compound, space group, system, functional, remark, result, observed
AgGaS2, R-3m, -, r2SCAN+rVV10, -, hole mass (harmonic mean over directions) 0.566 m_e, -
CaSnZn2O4, Pmm2, -, WC, -, hole mass (harmonic mean over directions) 3.106 m_e, -
In4GaP5, I-4, -, PBEsol, -, hole mass (harmonic mean over directions) 0.137 m_e; shear modulus (Hill average) 35.50 GPa; Young's modulus (Hill average) 91.10 GPa; elastic constant C11 109.5 GPa; elastic constant C12 45.81 GPa, -
MgAl2GeO6, R3, lattice fixed to that of MgAl2SnO6, PBEsol, -, hole mass (harmonic mean over directions) 2.110 m_e, -
C2H6N10O2, P-1, -, r²SCAN, doubtful, hole mass (harmonic mean over directions) 4.795 m_e, -
hexagonal SrNiO3, P63/mmc, +0.8% biaxial strain in the (11-20) plane, r²SCAN, doubtful, hole mass (harmonic mean over directions) 3.705 m_e, -
Cd3Mg3S2Se4, P3m1, -1% uniaxial strain along [11-20], r²SCAN, -, "hole mass (harmonic mean over directions) 0.532 m_e; energy relative to the unstrained cell 0.435 meV/atom; uniaxial stress, positive in tension -0.481 GPa", -
Ga2Al3AsSb4, Cm, -1% strain applied along the [010] axis, mBJ, -, hole mass (harmonic mean over directions) 0.199 m_e, -
Mg4Sn3GeAs8, P1, -1% uniaxial strain along [001], mBEEF, -, hole mass (harmonic mean over directions) 0.270 m_e, -
Zn2TaN3, C2/m, -, PBEsol, -, hole mass (harmonic mean over directions) 0.515 m_e, -
Na2UO4, Pbam, -, LDA, -, hole mass (harmonic mean over directions) 3.538 m_e, -
C8H12S4, P-1, at 3 GPa, LDA, -, hole mass (harmonic mean over directions) 2.302 m_e, -
LiMgBN2, I-4m2, -, r2SCAN+rVV10, -, hole mass (harmonic mean over directions) 1.172 m_e, -
Ga5Al3TeSe7, P3m1, (0001) in-plane biaxial strain of -2.25%, r2SCAN+D3(BJ), -, "hole mass (harmonic mean over directions) 0.267 m_e; energy relative to the unstrained cell 10.53 meV/atom; mean in-plane stress, positive in tension -2.978 GPa", -
CsKTeSe, P3m1, "+2.4% [11-20] uniaxial strain, lateral dimensions fixed", WC, -, hole mass (harmonic mean over directions) 1.870 m_e, -
Rb2PbHfSe4, P1, -, r²SCAN, doubtful, hole mass (harmonic mean over directions) 0.820 m_e, -
CuSc4AlTe8, P-42m, -, PBEsol, -, hole mass (harmonic mean over directions) 0.860 m_e, -
Ga2SiGeO6, P31m, external pressure of 6 GPa, r²SCAN, -, hole mass (harmonic mean over directions) 0.977 m_e, -
Bi2O2Se, I4/mmm, -, PBEsol, -, hole mass (harmonic mean over directions) 0.464 m_e, "hole mass = 0.3 m_e (single crystal, transverse, ARPES)"
C14H14I6Sn, Cc, external pressure of 3 GPa, LDA, doubtful: the gap is so narrow that the bands may be inverted, hole mass (harmonic mean over directions) 0.886 m_e, -
Sc2Bi2Sb2Se9, Cm, -, rev-vdW-DF2, -, hole mass (harmonic mean over directions) 0.312 m_e, -
p-chloranil (C6Cl4O2), -, -, vdW-DF-C09, -, hole mass (harmonic mean over directions) 1.814 m_e, -
LaRhH6, R-3m, -, r²SCAN, -, hole mass (harmonic mean over directions) 0.428 m_e; shear modulus (Hill average) 44.68 GPa; Young's modulus (Hill average) 110.6 GPa; elastic constant C11 146.5 GPa; elastic constant C12 39.73 GPa, -
BaNiO3, P6_3mc, -, r²SCAN, doubtful, hole mass (harmonic mean over directions) 2.061 m_e, -
BaCuSeF, P4/nmm, -, WC, -, hole mass (harmonic mean over directions) 0.649 m_e, -
Rb2CaMgSb2, P-4m2, lattice fixed to that of Rb2CaMgBi2, PBEsol, doubtful, hole mass (harmonic mean over directions) 0.832 m_e, -
HfSi3C4, P-43m, Imm2 order with 50% unlike pairs, LDA, -, hole mass (harmonic mean over directions) 0.778 m_e; shear modulus (Hill average) 92.86 GPa; Young's modulus (Hill average) 242.1 GPa; highest zone-centre vibration of the computed cell 855.6 cm⁻¹; energy relative to the Amm2 order 1.030 meV/atom; Poisson's ratio (Hill average) 0.303, -
Au2CdSiSeTe3, P1, -, r²SCAN, -, hole mass (harmonic mean over directions) 0.866 m_e, -
C6H8N10O10, P-1, -, r2SCAN+D3(BJ), doubtful: the cell isn't fully relaxed, hole mass (harmonic mean over directions) 2.676 m_e, -
Li3SbS3, R-3, "under biaxial strain of +2% in the (0001) plane, other dimensions fixed", LDA, -, hole mass (harmonic mean over directions) 0.917 m_e, -
B7As3Sb4, R3, -, PBEsol, -, hole mass (harmonic mean over directions) 0.226 m_e, -
C22H24S2, P-1, at 2 GPa, mBEEF, doubtful: the result may owe much to the strain of another method's geometry, hole mass (harmonic mean over directions) 2.473 m_e, -